Calculated properties

compound  symmetry  system  theory  result  experiment
antifluorite Mg$_{2}$Ge  -  P on the Mg site, sublattice concentration 1/16  DFT-r2SCAN  length of lattice vector a 6.360 Å; ⟨d$_{NN}$⟩ (dopant site, 4-fold coordination) 2.725 Å; relative change in volume per atom -0.252 %  -
FeAl6  Cmcm  Pt substituting for Fe, 1 in 4  DFT-r2SCAN  length of lattice vector a 7.383 Å; cell parameter along the b axis 6.470 Å; lattice parameter c 8.768 Å; ⟨d$_{NN}$⟩ (dopant site, 10-fold coordination) 2.623 Å; relative change in volume per atom 2.009 %  -
Ga3 La4 Sn1  No. 25  Cd on the Ga site (site 1 of 3), sublattice concentration 1/12  DFT-r2SCAN  length of lattice vector a 4.327 Å; cell parameter along the b axis 4.684 Å; lattice parameter c 11.65 Å; ⟨d$_{NN}$⟩ (dopant site, 2-fold coordination) 2.790 Å; relative change in volume per atom 0.830 %  -
P1 S15 Se14 Sn12 Ti3  No. 157  -  r2SCAN+D3(BJ)  length of lattice vector a 6.391 Å; lattice parameter c 30.00 Å  -
Cs1 O2 Tl1  No. 166  -  DFT-HSE06  length of lattice vector a 3.534 Å; lattice parameter c 20.12 Å; D$_{calc}$ 8.450 g/cm^3; mean nearest-neighbor separation 2.505 Å; separation of the closest pair of atoms 2.335 Å  a = 3.39, c = 20.8 Å (α-NaFeO2 type)
C4 Ge3 Si1  No. 187  -  r2SCAN+D3(BJ)  length of lattice vector a 3.179 Å; lattice parameter c 13.82 Å  -
Au1 Sc1 Si1  No. 187  -  DFT-r2SCAN  length of lattice vector a 4.223 Å; lattice parameter c 6.879 Å  a = 4.212, c = 6.803 Å (diffraction)
N2 O1 Zr2  No. 12  -  DFT-HSE06  length of lattice vector a 10.68 Å; cell parameter along the b axis 4.212 Å; lattice parameter c 6.957 Å; D$_{calc}$ 5.381 g/cm^3; mean nearest-neighbor separation 2.087 Å; lattice angle β of the conventional cell 116.8 deg  -